tetragonal Pb₃HfTi₂O₉ (P4/mmm, tetragonal) / WC (remark: doubtful: it includes the strain energy of another functional's geometry) / ΔEf -2.43 eV per atom
tetragonal CdSnO₂ (P4mm, tetragonal) / DFT-PBE (remark: doubtful: it includes the strain energy of another functional's geometry) / ΔEf -0.96 eV per atom
rhombohedral Sn₂SeS₃ (R3̄m, rhombohedral) / SevenNet-l3i5 (machine-learned potential) / ΔEf -0.36 eV per atom
trigonal Ti₄V₂CN (P3̄m1, trigonal) / PET-OMat-S (machine-learned potential) / ΔEf -0.59 eV per atom
orthorhombic BaZrSn₂O₇ (Imma, orthorhombic) / DFT-PBEsol / ΔEf -2.38 eV per atom
ScYO3 (R32) / DFT (LDA) (remark: doubtful: it includes the strain energy of another functional's geometry) / ΔEf -4.00 eV per atom
cubic FeCr₂Se₄ (Fd3̄m, cubic) / DFT (r2SCAN) / ΔEf -0.70 eV per atom
rhombohedral ScTaPd₂Ge₂ (R3m, rhombohedral) / BLYP / ΔEf -0.54 eV per atom
orthorhombic aluminum tantalate (Pnc2, orthorhombic) / DFT-PBE (remark: doubtful: it includes the strain energy of another functional's geometry) / ΔEf -2.94 eV per atom
TiSiO4 (P2) / MACE-MPA-0+D3(BJ) (machine-learned potential) / ΔEf -3.01 eV per atom
CdZn5S3Se3 (Cm) / DFT (LDA) / ΔEf -0.72 eV per atom
NbMoN2 (P-3m1) / PET-OMat-S (machine-learned potential) / ΔEf -0.70 eV per atom
monoclinic Ti₂V₂Si₃Ge (Pm, monoclinic) / DFT-PBE / ΔEf -0.51 eV per atom
B2 PtAl (Pm-3m) / TPSS / ΔEf -0.93 eV per atom; vs expt.: PtAl (P213): formation enthalpy = -199.9 kJ/mol (quoted from the de Boer and Pretorius compilations)
orthorhombic AuHgPb₈ (C222, orthorhombic) / SevenNet-l3i5 (machine-learned potential) / ΔEf 0.00 eV per atom
tetragonal CaMn₂O₄ (I4₁/a, tetragonal) / DFT-PBEsol (remark: not the ground state) / ΔEf -2.11 eV per atom
β-GaAlO₃ (C2/m, monoclinic) / MACE-MPA-0 (machine-learned potential) / ΔEf -2.60 eV per atom
orthorhombic VNbO₄ (Pmmm, orthorhombic) / DFT-PBE / ΔEf -2.47 eV per atom
rhombohedral Si₇C₄Ge₃ (R3m, rhombohedral) / rSCAN (remark: doubtful: it includes the strain energy of another functional's geometry) / ΔEf 0.22 eV per atom
rhombohedral CrFeO₃ (R32, rhombohedral) / revPBE / ΔEf -1.56 eV per atom
In2SeS (R3m) / DFT (LDA) / ΔEf -0.54 eV per atom
tetragonal Zr₂Fe / DFT-PBEsol / ΔEf -0.17 eV per atom
TaNb3P4 (C2) / PET-OMAD-S (machine-learned potential) / ΔEf -1.08 eV per atom
rhombohedral zinc metastannate (R32, rhombohedral) / DFT (LDA) (remark: doubtful: it includes the strain energy of another functional's geometry) / ΔEf -1.81 eV per atom